According to DFT (PBEsol), Be₃ZnSe₄ (space group P4̄3m) (+1% equibiaxial strain in (110)) has a mean atomic volume of 18.5 A^3/atom. According to rVV10, Sc₂S₂Se (space group R3̄m) has a hole effective mass (harmonic mean over directions) of 0.386 mₑ, an isotropic shear modulus μ (Hill approximation) of 20.30 GPa, a VRH Young's modulus of 52.11 GPa, an elastic stiffness c11 of 109.9 GPa and an elastic stiffness c12 of 31.60 GPa. According to HSE06 hybrid DFT, CuAg₂In (space group I4/mmm) has an elastic stiffness c44 of 44.33 GPa. At the rVV10 level, ZrPtS₂Te₂ (space group P3m1) shows a lowest Γ-point phonon frequency excluding acoustic modes (imaginary reported as negative) of 21.27 1/cm. According to DFT (PBEsol), HfMoSi₂C₄ (space group P3m1) (+2% equibiaxial strain in (0001)) has a mean atomic volume of 12.5 A^3/atom. According to DFT (PBEsol), ordered In₂.₅Ga₀.₅NPAs (space group P1) has a formation energy from the elements of -0.06 eV atom⁻¹. According to PET-OMat-S (machine-learned potential), Ga₃AsBi₂ (space group Cmc2₁) has a B_0 of 40 GPa. At the DFT (PBEsol) level, Li4OI2 (space group I4/mmm) (on the lattice of Li4OBr2) (remark: without LO-TO splitting) shows a maximum zone-center phonon frequency (no LO-TO splitting) of 616 1/cm. According to SCAN, Ba2AuInO4 (space group P4/mmm) has a computed bandgap energy of 2.02 eV. According to optB88-vdW, LaSe₂ (lanthanum diselenide) (space group Immm) (+1.5% equibiaxial strain in (010)) has a strain energy of 3.111 meV/atom and an average in-plane stress (tensile positive) of 1.086 GPa. At the BEEF-vdW level, Co₂NiSn₃ (space group C2/m) (keeping the Co₂NiAl₃ lattice) shows a computed bandgap energy of 0.00 eV. At the DFT-LDA level, kesterite Cu2ZnSnSe4 (space group I-4) (at 1.5 GPa) shows a computed bandgap energy of 0.00 eV. In the lab, Cu2ZnSnSe4 (I-4) at ambient pressure shows a band gap of 1.0 eV (direct). According to vdW-DF-C09, CsAgO₂ (space group Pmmm) (remark: doubtful: it relaxed to a cell whose proportions differ from the given one's by over 8%) has a lowest Γ-point phonon frequency excluding acoustic modes (imaginary reported as negative) of 64.17 1/cm. At the DD-r2SCANH level, AgPbIrH₆ (space group P3m1) shows a computed bandgap energy of 2.75 eV. According to Hartree-Fock, ordered Rb₀.₅K₂.₅P (space group P3m1) (-1.5% equibiaxial strain in (0001)) has a strain energy of 2.054 meV/atom and an average in-plane stress (tensile positive) of -0.568 GPa. According to HSE12, TlNbO3 (space group R3m) (remark: without LO-TO splitting) has a maximum zone-center phonon frequency (no LO-TO splitting) of 652 1/cm. At the BEEF-vdW level, HfSiSe₄ (space group I4₁/amd) shows a mean atomic volume of 25.2 A^3/atom. According to SevenNet-0 (machine-learned potential), InScZnO₄ (space group R3m) has a mean atomic volume of 13.1 A^3/atom. At the HSE06 hybrid DFT level, HgSc₂Se₂Te₂ (space group C2) (+1.5% equibiaxial strain in (001)) shows a computed E_g^dir of 2.106 eV. According to HSE06 hybrid DFT, SrMg₂Bi₂ (space group P3̄m1) has a computed E_g^dir of 1.065 eV. At the DFT (PBEsol) level, SrScAgTe₃ (space group Cmcm) shows a mean atomic volume of 27.9 A^3/atom. According to HSEsol+SOC, Nb3Mo5 (space group P4mm) (remark: doubtful) has a DOS within ~0.2 eV of E_F of 0.429 states/eV per atom. According to HISS, Zr2PdSb3 (space group P-4m2) (remark: without LO-TO splitting) has a maximum zone-center phonon frequency (no LO-TO splitting) of 201 1/cm. According to G0W0+BSE, Si2N2O (space group Cmc21) (+1.6% biaxial strain in the (100) plane, other dimensions held) has a refractive index at 589 nm including excitonic effects of 1.851. As measured, unstrained Si2N2O (Cmc21) has a refractive index of 1.74 (at 589 nm, least principal value). According to r2SCAN meta-GGA, CrO (space group P42/mmc) (remark: not the ground state) has a lowest Γ-point phonon frequency excluding acoustic modes (imaginary reported as negative) of 210.2 1/cm. At the DFT (PBEsol) level, NbCr2C2 (space group R-3m) shows a DOS within ~0.2 eV of E_F of 0.907 states/eV per atom, an isotropic shear modulus μ (Hill approximation) of 104.1 GPa, a VRH Young's modulus of 275.9 GPa, an elastic stiffness c11 of 476.0 GPa, an elastic stiffness c12 of 130.0 GPa and an elastic stiffness c13 of 179.9 GPa. At the rev-vdW-DF2 level, MoSeTe (space group R3m) (+3% equibiaxial strain in (0001)) shows a strain energy of 20.53 meV/atom and an average in-plane stress (tensile positive) of 4.753 GPa. At the HSE06 hybrid DFT level, VPt3 (space group Pm-3m) (+3% uniaxial strain along [001], other dimensions held) (remark: without LO-TO splitting) shows a maximum zone-center phonon frequency (no LO-TO splitting) of 189 1/cm. According to PET-OMat-S (machine-learned potential), FeCo3Ni2Zn2N2 (space group Fmmm) has a B_0 of 160 GPa. According to DFT (PBEsol), WSiC₂ (space group P6₃mc) has a DOS within ~0.2 eV of E_F of 0.364 states/eV per atom, an isotropic shear modulus μ (Hill approximation) of 114.9 GPa, a VRH Young's modulus of 296.5 GPa, an elastic stiffness c11 of 412.3 GPa, an elastic stiffness c12 of 153.9 GPa and an elastic stiffness c13 of 125.0 GPa. According to OFR2, AlPtS₂ (space group R3̄m) has a formation energy from the elements of -0.61 eV atom⁻¹. At the MN12-SX level, rhombohedral germanium monotelluride (under uniaxial strain of -1% in the [11̄00] direction) shows a computed E_g^dir of 1.718 eV.